Simulation summary

compound & symmetry & system & method & remark & result & experimental value \\
\hline
Lu$_{2}$La$_{2}$N$_{3}$F$_{3}$ & Pm & - & SevenNet-l3i5+D3(BJ) (machine-learned potential) & - & softest optical mode frequency at q = 0 (negative if unstable) 51.46 cm⁻¹ & - \\
CaCdSn2O6 & R3 & - & PBE & - & calculated band gap 1.76 eV & - \\
NbWTe₄ & P6̄m2, No. 187 & -2% biaxial strain parallel to (0001) & LDA & - & electronic DOS in a window of about ±0.2 eV centered on the Fermi energy 0.628 states/eV per atom & - \\
GaAlO3 & Cm & +3% biaxial strain in the (100) plane, other dimensions held & BLYP+D3(BJ) & - & harmonic mean of the directional hole effective masses 3.944 mₑ & - \\
Rb4IrAuC4 & P-3m1 & - & PBE & - & ρ 4.675 g/cc; avg. NN distance r$_{NN}$ 2.201 Å; unit cell dimension a 5.524 Å; c lattice constant 10.47 Å; mean bond length between the Ir site and its 2 nearest neighbours 1.963 Å & - \\
TiCrCSi & R3m & on the lattice of TiMoCSi & r2SCAN & - & avg. NN distance r$_{NN}$ 2.202 Å; mean bond length between the Cr site and its 3 nearest neighbours 2.023 Å & - \\
HfZr3O8 & C222 & -1.5% biaxial strain in the (100) plane & LDA & - & d$_{max}$ from Zr to its first coordination shell 2.122 Å; lattice strain Δd/d$_{0}$ of the (100) planes 1.941 % & - \\
TaTiSiGe & Cm & - & PBE & - & unit cell dimension a 8.943 Å; lattice constant b 3.555 Å; c lattice constant 4.711 Å; ρ 8.526 g/cc; avg. NN distance r$_{NN}$ 2.593 Å; conventional-cell β 121.0 ° & - \\
rhombohedral Sb & R-3m & +1.2% biaxial strain in the (0001) plane & PBE+D3 & - & softest optical mode frequency at q = 0 (negative if unstable) 94.47 cm⁻¹ & - \\
SnSi$_{4}$C$_{5}$ & R3m & +1% biaxial strain in (0001), no Poisson relaxation & PBE+D3 & - & harmonic mean of the directional hole effective masses 0.614 mₑ & - \\
NiCo$_{2}$Fe$_{2}$ & C2/m & at p = 10 GPa & PBEsol & - & electronic DOS in a window of about ±0.2 eV centered on the Fermi energy 0.987 states/eV per atom; spin polarisation near the Fermi level -51.66 %; largest local magnetic moment (spin contribution) 2.504 μB & - \\
TiZrPb$_{2}$O$_{6}$ & R3m & - & PW91 & doubtful: it includes the strain energy of another functional's geometry & total energy with respect to the I4mm structure 1.21 meV atom⁻¹ & - \\
chalcopyrite AlCuS$_{2}$ & - & under uniaxial strain of +4.5% in the [100] direction, other dimensions fixed & PBE+D3(BJ) & - & harmonic mean of the directional hole effective masses 0.740 mₑ & unstrained AlCuS2 (I-42d): hole mass = 1.1 m_e (single crystal, heavy holes, topmost valence band V1, from exciton translation mass 1.0-1.3, exciton reflectivity analysis) \\
Nb$_{2}$Ta$_{8}$Ge$_{5}$ & C2/m & - & SevenNet-0 (machine-learned potential) & without LO-TO splitting & ω$_{max}$(Γ) 256 cm⁻¹ & - \\
ZrTe$_{2}$ & - & 2D sheet, biaxially strained in plane by +6% & PBE & - & E(ε) − E(0) 47.68 meV atom⁻¹; average in-plane stress (tensile positive) 2.521 N/m & - \\
ZrHfGe$_{2}$O$_{8}$ & P422 & +1.2% equibiaxial strain in (001) & PET-OMAD-S (machine-learned potential) & - & mean atomic volume 10.3 Å^3/atom & - \\
Hf2W5N7 & C2/m & - & r2SCAN & - & electronic DOS in a window of about ±0.4 eV centered on the Fermi energy 0.241 states/eV per atom & - \\
Sb2GeO5 & Cmc21 & - & PBEsol & - & harmonic mean of the directional hole effective masses 2.274 mₑ & - \\
FeCr$_{5}$Se$_{3}$Te$_{3}$ & P3m1 & -1.5% biaxial strain in (0001), no Poisson relaxation & PBE & - & magnetic moment per atom 1.50 μB/atom & - \\
fcc Ni & - & - & PBE & - & electronic DOS in a window of about ±0.2 eV centered on the Fermi energy 1.695 states/eV per atom; average Fermi velocity 2.759 10⁵ m/s; spin polarisation near the Fermi level -79.49 %; largest local magnetic moment (spin contribution) 0.627 μB; unscreened plasma energy averaged over polarisation directions 6.980 eV; (ρλ)_avg over directions 4.163 10⁻¹⁶ Ω m² & ordered moment = 0.62 μB (for Ni, neutron scattering), plasma energy = 4.9 eV; Ni (Fm-3m): product of resistivity and mean free path = 18.3 10⁻¹⁶ Ω m² (film, 295 K, by Fuchs' model, Fuchs-Sondheimer fit of resistivity against thickness) \\
AlIn3P4 & Cm & - & LDA & - & formation energy per atom -0.30 eV atom⁻¹ & - \\
HfAsI & P3m1 & +1% biaxial strain in the (0001) plane & PBE+D3(BJ) & - & unit cell dimension a 3.893 Å; c lattice constant 6.332 Å; ρ 7.598 g/cc; avg. NN distance r$_{NN}$ 2.742 Å; shortest As–X distance (X in the first shell) 2.603 Å; d$_{max}$ from As to its first coordination shell 2.603 Å & - \\
Na3BN2 & P21/c & +1.6% biaxial strain in the (100) plane, other dimensions held & revTPSS & - & electron effective mass m* 0.44 mₑ & - \\
ZrO$_{2}$ & P4$_{2}$/nmc & same cell size and shape as SnO$_{2}$ & PBEsol & doubtful & harmonic mean of the directional hole effective masses 1.251 mₑ & - \\
Nb$_{2}$TiHfC$_{2}$N$_{2}$ & P3m1 & - & r2SCAN & - & electronic DOS in a window of about ±0.2 eV centered on the Fermi energy 0.203 states/eV per atom & - \\
BaGa2H2 & P-3m1 & - & WC & doubtful: it includes the strain energy of another functional's geometry & formation energy per atom -0.47 eV atom⁻¹ & - \\
MoHfTi$_{2}$C$_{4}$ & P2/m & uniaxial [001] strain of +1.2% & PBE & - & d$_{max}$ from Mo to its first coordination shell 2.214 Å; average transverse strain -0.251 % & - \\
MgCd3Cu2O6 & P3m1 & -0.8% biaxial strain in the (0001) plane & PET-OMat-S (machine-learned potential) & - & E(ε) − E(0) 0.720 meV atom⁻¹; half-trace of the in-plane stress tensor (compression negative) -1.037 GPa & - \\
C49 HfSi2 & Cmcm & - & PBE & - & unit cell dimension a 3.682 Å; lattice constant b 14.60 Å; c lattice constant 3.658 Å; ρ 7.927 g/cc; avg. NN distance r$_{NN}$ 2.571 Å & a = 3.672, b = 14.57, c = 3.641 Å (diffraction, on the paper's own axes), density = 8.03 g/cm³ (theoretical density) \\
TiZrVS$_{6}$ & - & 2D sheet & LDA & - & electron work function 6.08 eV & - \\
InGe & Pm-3m & - & PBEsol & - & mean atomic volume 21.7 Å^3/atom & - \\
Lu$_{3}$AsSe$_{3}$ & R3m & - & revPBE & - & calculated lowest direct band-gap energy E$_{dir}$ 1.024 eV & - \\